Computed values

wurtzite silicon carbide (-1.5% biaxial strain in the (0001) plane) was studied in PBE (remark: without LO-TO splitting), where its highest Γ-point phonon frequency equals 827 1/cm. When unstrained SiC (3-layer polytype, F-43m) is measured, the highest zone-centre phonon is 795 cm⁻¹ (Raman).

Within HSE06, O3-sodium cobalt oxide is found to have a calculated lowest direct bandgap of 4.220 eV.

Within r2SCAN+D3(BJ), AsNbS₄ [Cm] is found to have an average nearest-neighbor distance at the 6-coordinate As site of 2.616 Å.

ZrNb₂TiSi₄ [Pmm2] was studied in PBE, where its volume per atom equals 16.2 Å^3/atom.

Within optB88-vdW, AlIn₃P₄ [P4̄3m] (+1% uniaxial strain along [110]) is found to have a calculated bandgap energy of 1.13 eV. In experiments on AlIn3P4 (alloy, P63mc), the band gap is 2.05 eV (nanostructure, 300 K, cathodoluminescence).

Within MACE-MPA-0 (machine-learned potential), HfNb₂CN₂ [P3m1] (+4.5% shear strain between [1-100] and [0001]) is found to have a strain energy of 12.56 meV atom⁻¹ and a shear stress component of 7.960 GPa.

Pt₂SSe₃ [P2₁/m] was studied in r2SCAN+rVV10, where its electronic density of states near the Fermi level (within about 0.4 eV) equals 0.179 states/eV per atom.

rhombohedral potassium niobate [R3m] was studied in LDA, where its electron band mass equals 0.53 m0.

Within SevenNet-0 (machine-learned potential), Ga₃As₂Sb [I4̄m2] is found to have a ΔHf of -0.26 eV per atom.

Within r2SCAN, Sc₂Ta₂Al₃GaSi₄ [C2] (-2% biaxial strain in the (001) plane) is found to have an electronic density of states near the Fermi level (within about 0.4 eV) of 0.587 states/eV per atom.

Within r2SCAN+rVV10, beta′-MgAg is found to have a volume per atom of 17.7 Å^3/atom. Experiment gives it a volume of 18.16 Å³/atom (diffraction).

Within PBEsol, CoAg3Cu2Sn6 [P-3m1] is found to have a crystallographic density Dx of 8.493 g/cc, an average nearest-neighbor distance ⟨dNN⟩ of 2.639 Å, a length of lattice vector a of 4.150 Å, a c lattice constant of 16.01 Å and an average nearest-neighbor distance at the 8-coordinate Ag site of 2.811 Å.